When ScTiCu$_{2}$ (Pmm2) is calculated with GGA-PBEsol, the calculated band gap is 0.00 eV.

We ran GGA-PBEsol on Na$_{2}$H$_{3}$CO$_{4}$F (P2$_{1}$/m) ((010) plane strained biaxially by +2%, remaining dimensions unchanged) and found that its calculated band gap is 4.93 eV.

When CuSn2ZnO4 (P4mm) (at 2 GPa) is calculated with PBE+D3, the calculated band gap is 0.00 eV.

When ordered W$_{0.5}$Mo$_{0.5}$Te$_{2}$ (P$\bar{3}$m1) ((0001) biaxial strain, ε = +0.75%) is calculated with HSE06@PBE, the calculated band gap is 1.08 eV.

Experimentally, SrZn2N2 (P-3m1) has a band gap of 1.6 eV (powder). We ran GGA-PBEsol on SrZn$_{2}$N$_{2}$ (P2/m) and found that its calculated band gap is 0.00 eV.

In experiments on Ba0.5Sr0.5TiO3 (alloy, Pm-3m), the optical gap is 3.96 eV (film). We ran GGA-PBEsol on BaSrTi2O6 (Amm2) (+3% biaxial strain in the (001) plane, other dimensions held) and found that its calculated band gap is 2.08 eV.

When ordered Sn$_{0.375}$Si$_{0.625}$ (Cm) is calculated with DFT-LDA (remark: doubtful: the gap is so narrow that the bands may be crossed or inverted), the calculated band gap is 0.08 eV.

We ran DFT-LDA on NaFeO2 (R-3m) (+1.6% uniaxial strain along [0001]) and found that its calculated band gap is 0.00 eV.

When ordered InSe$_{0.75}$S$_{0.25}$ (P3m1) (P3m1 atomic arrangement with 0% mixed pairs) is calculated with optB88-vdW, the calculated band gap is 0.31 eV.

When Zr$_{5}$Al$_{2}$C$_{3}$ (R$\bar{3}$m) (+3% [11$\bar{2}$0] uniaxial strain, lateral dimensions fixed) is calculated with GGA-PBEsol, the calculated band gap is 0.00 eV.

We ran GGA-PBE on soda niter (NaNO$_{3}$) ((11$\bar{2}$0) biaxial strain, ε = +0.75%) and found that its calculated band gap is 2.97 eV.

When Ru$_{4}$IrCu$_{3}$Al$_{6}$ (Amm2) ((001) biaxial strain, ε = +1.5%) is calculated with r2SCAN meta-GGA, the calculated band gap is 0.00 eV.

When MoRu$_{3}$ (P$\bar{6}$m2) (+3% [11$\bar{2}$0] uniaxial strain, lateral dimensions fixed) is calculated with rev-vdW-DF2, the calculated band gap is 0.00 eV.

In experiments on unstrained MgO (magnesia, Fm-3m), the band gap is 7.8 eV. We ran r2SCAN meta-GGA on magnesia (P4$_{2}$/mnm) (at the lattice parameters of ZnO) and found that its calculated band gap is 4.13 eV.

When ordered HgI$_{0.25}$Cl$_{1.75}$ (Pm) is calculated with HSE06@PBE, the calculated band gap is 1.60 eV.

We ran HSE06 hybrid DFT on a 2D form of TiSnSSe$_{3}$ (-2% uniaxial strain along the shortest lattice vector) and found that its calculated band gap is 0.00 eV.

We ran DFT-LDA on ordered ZnSe$_{0.5}$Te$_{0.25}$S$_{0.25}$ (Pmm2) and found that its calculated band gap is 0.73 eV.

When MnP-type chromium monophosphide (Pnma) ((001) plane strained biaxially by +1.5%, remaining dimensions unchanged) is calculated with r2SCAN meta-GGA, the calculated band gap is 0.00 eV.

When Na$_{2}$AgSn (P6$_{3}$/mmc) (+2.25% [0001] uniaxial strain, lateral dimensions fixed) is calculated with GGA-PBE, the calculated band gap is 0.00 eV.

We ran GGA-PBE on a 2D form of molybdenum(IV) sulfide and found that its calculated band gap is 1.67 eV.

We ran r2SCAN meta-GGA on YTiGe (P4/nmm) and found that its calculated band gap is 0.00 eV.

When ordered W$_{0.75}$Mo$_{0.25}$S$_{0.5}$Se$_{1.5}$ (P3m1) is calculated with GGA-PBE, the calculated band gap is 0.75 eV.

We ran PBE+D3 on ordered Al$_{0.75}$In$_{0.25}$As (P$\bar{4}$3m) (uniaxial [110] strain of +0.5%) and found that its calculated band gap is 1.27 eV.

We ran GLLB-SC on ordered Ga$_{0.5}$Al$_{0.5}$N (P3m1) and found that its calculated band gap is 4.58 eV.

When La$_{2}$YCu$_{3}$O$_{6}$ (C2/m) is calculated with HSE06 hybrid DFT, the calculated band gap is 3.85 eV.

As measured, CuBr (F-43m) has a band gap of 3.08 eV (direct). We ran HSE03 on NaCl-type cuprous bromide and found that its calculated band gap is 1.66 eV.

We ran SCAN on antiperovskite MgCo$_{3}$C (Pm$\bar{3}$m) and found that its calculated band gap is 0.00 eV.

When GaAl$_{2}$As$_{3}$ (P3m1) ((0001) plane strained biaxially by +2.4%, remaining dimensions unchanged) is calculated with HSE06 hybrid DFT, the calculated band gap is 1.47 eV.

We ran DFT-LDA on Ba$_{3}$HfZr$_{2}$O$_{9}$ (P4/mmm) and found that its calculated band gap is 3.07 eV.

We ran GGA-PBEsol on ordered Ta$_{0.5}$Nb$_{0.5}$P$_{4}$ (P4/mmm) and found that its calculated band gap is 0.00 eV.

We ran GGA-PBEsol on RuWN2 (P3m1) and found that its calculated band gap is 0.00 eV.

We ran GGA-PBE on TaWN2 (P3m1) (+0.8% biaxial strain in the (0001) plane) and found that its calculated band gap is 0.00 eV.